{"compound": "cobalt iron fluoride Co3Fe2F15", "space_group": "C2/c", "method": "r²SCAN+U", "largest atomic moment [μB]": 4.08, "magnetisation [T]": 0.00, "lead of parallel spins over the best other order [meV per magnetic atom]": -134}
{"compound": "lithium chromium fluoride Li2CrF6", "space_group": "P42/mnm", "method": "r²SCAN+rVV10", "theoretical band gap [eV]": 0.60}
{"compound": "CsLa2Cl5", "space_group": "I4/mcm", "method": "HSE06+D3", "theoretical least direct gap [eV]": 0.83, "density [g/cm³]": 4.32, "energy above competing phases [meV/atom]": 71}
{"compound": "La-Rh compound LaRh3", "space_group": "R-3m", "method": "DFT (PBE)", "volume [Å³ per atom]": 18.4, "observed": "volume = 18.06 Å³/atom (diffraction)"}
{"compound": "BaCoS2", "space_group": "Cmcm", "method": "HSE06 hybrid DFT", "magnetic moment [μB per atom]": 0.00}
{"compound": "copper cobalt fluoride CuCoF6", "space_group": "R-3", "method": "HSE06 hybrid DFT", "theoretical band gap [eV]": 2.68}
{"compound": "NaVF6", "space_group": "R-3", "method": "r²SCAN+rVV10", "theoretical least direct gap [eV]": 3.46}
{"compound": "PtSeS", "space_group": "P3m1", "method": "HSE06 hybrid DFT", "theoretical band gap [eV]": 0.55}
{"compound": "yttrium silver oxide Y4Ag4O9", "space_group": "Pm", "method": "r2SCAN meta-GGA", "formation energy [eV per atom]": -2.29}
{"compound": "CsGdZnSe3", "space_group": "Cmcm", "method": "r²SCAN+rVV10", "magnetic moment [μB per atom]": 0.00}
{"compound": "vanadium rhenium bromide VReBr6", "space_group": "R3", "method": "r²SCAN+U+rVV10", "density [g/cm³]": 5.44, "energy above competing phases [meV/atom]": 16}
{"compound": "potassium copper antimonide K2CuSb", "space_group": "Cmcm", "method": "r2SCAN meta-GGA", "density [g/cm³]": 3.37, "energy above competing phases [meV/atom]": 15, "cohesive energy [eV/atom]": 2.45}
{"compound": "gadolinium ruthenium germanide GdRu2Ge2", "space_group": "I4/mmm", "method": "r2SCAN meta-GGA", "magnetic moment [μB per atom]": 1.44, "observed": "saturation moment per atom = 1.4 μB (in a saturating field, 2 K, vibrating-sample magnetometry)"}
{"compound": "Ca6LaCu3", "space_group": "P63mc", "method": "DFT (PBE)", "volume [Å³ per atom]": 31.0}
{"compound": "ordered Ba0.5Sr0.5O", "space_group": "P4/nmm", "method": "r2SCAN meta-GGA", "theoretical least direct gap [eV]": 2.43}
{"compound": "NaLu5S8", "space_group": "C2/m", "method": "r2SCAN meta-GGA", "remark": "the crystal is unstable", "energy to give off solid S [eV per atom]": 3.16}
{"compound": "Ta3As2Te2", "space_group": "R-3m", "method": "r²SCAN+rVV10", "magnetic moment [μB per atom]": 0.00}
{"compound": "Mn3ScO5H", "space_group": "C2/m", "method": "r²SCAN+rVV10", "density [g/cm³]": 4.17, "energy above competing phases [meV/atom]": 31, "cohesive energy [eV/atom]": 5.39}
{"compound": "TlSbS2 (thallium antimony disulfide)", "space_group": "P21/c", "method": "r2SCAN meta-GGA", "magnetic moment [μB per atom]": 0.00}
{"compound": "magnesium manganese hydride MgMn2H4", "space_group": "Fd-3m", "method": "r2SCAN meta-GGA", "density [g/cm³]": 3.98, "cohesive energy [eV/atom]": 2.56, "states at Fermi level [per eV per atom]": 0.287}
{"compound": "Rb3P (trirubidium phosphide)", "space_group": "P63/m", "method": "r2SCAN meta-GGA", "magnetic moment [μB per atom]": 0.00}
{"compound": "B2 HfRh", "method": "DFT (PBE)", "bulk modulus [GPa]": 177}
{"compound": "VMo4AlC4", "space_group": "P3m1", "method": "r2SCAN meta-GGA", "magnetic moment [μB per atom]": 0.00}
{"compound": "TaReSi", "space_group": "P-62m", "method": "r2SCAN meta-GGA", "bulk modulus [GPa]": 276}
{"compound": "Er-Mg compound Er5Mg3", "space_group": "Im-3m", "system": "no spin", "method": "DFT (PBE)", "formation energy [eV per atom]": 0.02}
{"compound": "Cs2KSbF6", "space_group": "P4/nmm", "method": "r²SCAN+rVV10", "density [g/cm³]": 4.25, "energy above competing phases [meV/atom]": 49, "cohesive energy [eV/atom]": 3.91}
{"compound": "Ag2GaBS4", "space_group": "I-4", "method": "HSE06 hybrid DFT", "theoretical band gap [eV]": 2.82}
{"compound": "ordered Zr0.5Ti0.5O2", "space_group": "P2/c", "method": "r2SCAN meta-GGA", "density [g/cm³]": 5.30, "cohesive energy [eV/atom]": 7.15, "observed": "Zr0.5Ti0.5O2 (orthorhombic, Pbcn): density = 5.15 g/cm³ (theoretical density from unit cell)"}
{"compound": "rubidium barium tantalum oxide RbBa2Ta3O10", "space_group": "P4/mmm", "method": "r²SCAN+rVV10", "volume [Å³ per atom]": 15.2}
{"compound": "CaV4O5", "space_group": "I4/m", "method": "r2SCAN meta-GGA", "theoretical least direct gap [eV]": 1.74}
{"compound": "La-Ir-Sn compound La5Ir2Sn", "space_group": "I4/mcm", "method": "DFT (PBE)", "magnetic moment [μB per atom]": 0.00}
{"compound": "Ti-Nb-Al compound TiNbAl6", "space_group": "P4/mmm", "method": "r2SCAN meta-GGA", "density [g/cm³]": 4.00, "energy above competing phases [meV/atom]": 7, "cohesive energy [eV/atom]": 4.54, "states at Fermi level [per eV per atom]": 0.26}